Simulation summary

(H<sub>3</sub>O)CoF<sub>3</sub> [R3c]; DFT (r2SCAN); cell volume per atom: 8 Å³ per atom
Cs<sub>2</sub>ZrMo<sub>3</sub>O<sub>12</sub> [R32]; DFT (r2SCAN); E<sub>form</sub>: -2.5 eV per atom
FeAsSe [Pmn21]; DFT (r2SCAN); cell volume per atom: 16 Å³ per atom
SrFeO(BO<sub>3</sub>) [P-6]; DFT (r2SCAN); cell volume per atom: 12 Å³ per atom
LiMgFeV<sub>2</sub>O<sub>8</sub> [Cm], element: Li; r2SCAN+U; energy above hull (E<sub>hull</sub>) of the Li-free host framework: 85 meV/atom
beta-NaMnO<sub>2</sub>; PBE+U; largest atom-resolved magnetic moment: 3.36 μB; saturation magnetization: 0.00 T; E(lowest non-FM order) − E(FM): -57 meV per magnetic atom [expt.: NaMnO2 (C2/m): ordered moment = 2.92 μB (for Mn)]
Cu<sub>2</sub>Ni<sub>3</sub>O<sub>8</sub> [C2/m]; r2SCAN+U; E<sub>form</sub>: -0.7 eV per atom
MnRu [P6<sub>3</sub>/mmc]; DFT (PBE); ρ<sub>calc</sub>: 9.90 g/cc; energy relative to the most stable decomposition products: 44 meV/atom; crystal binding energy relative to isolated atoms: 5.29 eV per atom; electronic density of states at the Fermi level N(E<sub>F</sub>): 0.91 per eV per atom
RbPt<sub>3</sub>AuSn<sub>4</sub> [Cm]; DFT (r2SCAN); cell volume per atom: 25 Å³ per atom
GaAlN<sub>2</sub> [P3m1]; hybrid DFT (HSE06); calculated VBM–CBM gap: 4.2 eV
Na<sub>2</sub>MgF<sub>4</sub> [Fd-3m]; DFT (r2SCAN); E<sub>form</sub>: -3.3 eV per atom
Mn<sub>2</sub>MoO<sub>2</sub>(BO<sub>3</sub>) [Pbam]; r2SCAN+U; net spin moment: 0.0 μ_B/atom
4H-CdI2 [P63mc]; r2SCAN+D4; cell volume per atom: 37 Å³ per atom [expt.: CdI2 (P3m1): volume = 35.47 Å³/atom (diffraction)]
UZr<sub>2</sub>O<sub>6</sub> [Pmmn]; r2SCAN+rVV10; cell volume per atom: 12 Å³ per atom
CaZnGe [P-6m2]; DFT (r2SCAN); net spin moment: 0.0 μ_B/atom
K<sub>3</sub>Ba<sub>2</sub>SrBi<sub>3</sub> [Imm2]; hybrid DFT (HSE06); calculated VBM–CBM gap: 1.2 eV
D022 TaNi3 [I4/mmm]; DFT (r2SCAN); shear modulus μ: 104 GPa; modulus of elasticity in tension: 274 GPa
TiAuAl [F-43m]; DFT (r2SCAN); E<sub>form</sub>: -0.5 eV per atom
SrPS<sub>3</sub> [P2<sub>1</sub>/c]; DFT (r2SCAN); E<sub>form</sub>: -1.3 eV per atom
Sr3CrO5 [I4cm]; r2SCAN+U; ρ<sub>calc</sub>: 4.92 g/cc; energy relative to the most stable decomposition products: 29 meV/atom
In<sub>2</sub>Ti<sub>3</sub>TeO<sub>12</sub> [Cmm2]; DFT (r2SCAN); E<sub>form</sub>: -2.4 eV per atom
V<sub>3</sub>O<sub>7</sub> [P6<sub>3</sub>/m]; PBE+U (remark: the magnetic order is undecided); largest atom-resolved magnetic moment: 0.29 μB; saturation magnetization: 0.07 T; magnitude of the spin polarization at the Fermi level: 100 %; E(lowest non-FM order) − E(FM): 1 meV per magnetic atom
Rb3PdH5 [P4/mbm]; DFT (PBE); cell volume per atom: 21 Å³ per atom [expt.: volume = 20.24 Å³/atom (diffraction)]
Li<sub>2</sub>TeI<sub>6</sub> [P-31m]; hybrid DFT (HSE06); calculated direct gap E<sub>g</sub>^dir: 2.33 eV
MnZn<sub>2</sub>As<sub>2</sub> [Pmmn]; hybrid DFT (HSE06); calculated direct gap E<sub>g</sub>^dir: 1.17 eV
SrNi<sub>2</sub>F<sub>6</sub> [R32]; DFT (r2SCAN); ρ<sub>calc</sub>: 4.42 g/cc; crystal binding energy relative to isolated atoms: 4.68 eV per atom
MnFe<sub>3</sub>SiN<sub>5</sub> [Cc]; DFT (r2SCAN); net spin moment: 0.0 μ_B/atom
CrVAsO<sub>6</sub> [C2]; DFT (r2SCAN); ρ<sub>calc</sub>: 5.25 g/cc; energy relative to the most stable decomposition products: 86 meV/atom; crystal binding energy relative to isolated atoms: 5.12 eV per atom
MgFe<sub>2</sub>O<sub>4</sub> [R3m]; DFT (r2SCAN); calculated direct gap E<sub>g</sub>^dir: 0.30 eV
LiNi<sub>2</sub>TeO<sub>6</sub> [P1]; DFT (r2SCAN); cell volume per atom: 10 Å³ per atom
UO<sub>3</sub> [Pnma]; DFT (r2SCAN); ρ<sub>calc</sub>: 6.54 g/cc; crystal binding energy relative to isolated atoms: 6.73 eV per atom [expt.: UO3 (α, hexagonal, P-3m1): density = 8.34 g/cm³ (X-ray)]
C<sub>8</sub>H<sub>6</sub>O<sub>4</sub>S<sub>2</sub> [P-1], gap: HSE06, wavelength: 589, thickness: 500; r2SCAN+D4 with independent particles and HSE06's gap; independent-particle electronic dielectric constant: 3.65